Simulation summary

* GeZnO2 [R-3m]: SCAN calculated band gap 0.8 eV
* SnWO5 [Pm, No. 6], +1% biaxial strain parallel to (001): GW (G₀W₀@PBE) calculated band gap 1.5 eV
* Hf2SSe3 [P3m1], -1.5% biaxial strain in the (0001) plane: B3LYP calculated band gap 1.2 eV [observed: unstrained Hf2SSe3 (alloy, P-3m1): band gap = 1.35 eV (300 K, optical absorption edge)]
* ZrSSe [P2/m, No. 10]: PBE+D3(BJ) calculated band gap 0.2 eV [observed: ZrSSe (alloy, P-3m1): band gap = 1.32 eV (optical absorption)]
* Sb2Te3 (antimony(III) telluride), 2D slab, -3% in-plane biaxial strain: r²SCAN calculated band gap 1.0 eV
* Rb2TaNbO6 [Pmm2, No. 25], 10 GPa: HSE06@PBE calculated band gap 3.8 eV
* HfZr2TiN4 [Pmm2]: HSE06 calculated band gap 0.0 eV
* SnGeSSe [P3m1, No. 156]: PBE (remark: doubtful: so small a gap may close between the k-points) calculated band gap 0.1 eV
* Fe2CoNi [Cmcm, No. 63]: PBE calculated band gap 0.0 eV
* PbTiBr6, 2D slab, ε = +3.2% along the shortest lattice translation, zero transverse strain: HSE06 calculated band gap 2.4 eV
* PbAl2TiO6 [I-42m, No. 121], 5 GPa: GLLB-SC calculated band gap 1.7 eV
* Mg2SnS3 [P-3m1, No. 164]: HSE06 calculated band gap 1.5 eV
* titanium dioxide-II, uniaxial ε_[001] = +1%, ε⊥ = 0: LDA calculated band gap 2.6 eV [observed: TiO2 (Pbcn): band gap = 3.18 eV (powder, nanostructure, valence-loss EELS and UV-VIS diffuse reflectance)]
* Zn4SiS6 [Cc, No. 9]: HSE06@PBE calculated band gap 2.7 eV
* MgSnO2 [Pm, No. 6]: PBE calculated band gap 1.7 eV
* WMoS2Se2 [P-6m2], -4.5% biaxial strain in the (0001) plane, other dimensions held: LDA calculated band gap 0.7 eV [observed: WMoS2Se2 (alloy, P63/mmc): optical gap = 1.74 eV (nanostructure, UV-Vis absorbance)]
* TiHf2VO8 [Pmmm]: r²SCAN calculated band gap 0.2 eV
* WTe2, sheet: HSE06@PBE calculated band gap 1.5 eV
* Cd5SeTe4 [Imm2]: HSE06@PBE calculated band gap 1.2 eV [observed: Cd5SeTe4 (alloy, F-43m): band gap = 1.43 eV (photoluminescence)]
* HgGaS2Cl [P2/m]: PBE0@PBE calculated band gap 2.2 eV
* MgCN2 [R-3m]: GW (G₀W₀@PBE) calculated band gap 6.1 eV
* spinel cadmium chromium sulfide [Fd-3m, No. 227]: LAK calculated band gap 1.6 eV [observed: optical gap = 1.57 eV (spinel, absorption edge)]
* NaCaLaCl6 [P312, No. 149]: r²SCAN+rVV10 calculated band gap 5.0 eV
* CsBa2AsBr2 [P-6m2, No. 187], +1.5% biaxial strain parallel to (0001): HSE06 calculated band gap 1.5 eV
* InGaAl2N4 [P-42m], +4.5% biaxial strain in the (100) plane: HSE06@PBE calculated band gap 2.8 eV
* BaCaSn2O6 [P4/mmm]: PBE0@PBE calculated band gap 3.2 eV
* MgGeO3 (magnesium metagermanate) [R32, No. 155]: HSE06 calculated band gap 4.8 eV [observed: MgGeO3 (Pbca): optical gap = 5.68 eV (polycrystal, 295 K, diffuse reflectance)]
* La2ZnPbSi2 [Imm2, No. 44]: optB88-vdW calculated band gap 0.0 eV
* ScInN2 [P4/mmm, No. 123]: PBEsol calculated band gap 0.6 eV
* calcite-type zinc carbonate: PBEsol calculated band gap 3.6 eV
* PbTiCSe [R3m, No. 160], +1.5% (0001) biaxial strain, out-of-plane dimension fixed: rev-vdW-DF2 calculated band gap 0.4 eV
* Pb3Ti2SnO9 [Cm, No. 8], +0.75% biaxial strain parallel to (001): PBE calculated band gap 2.2 eV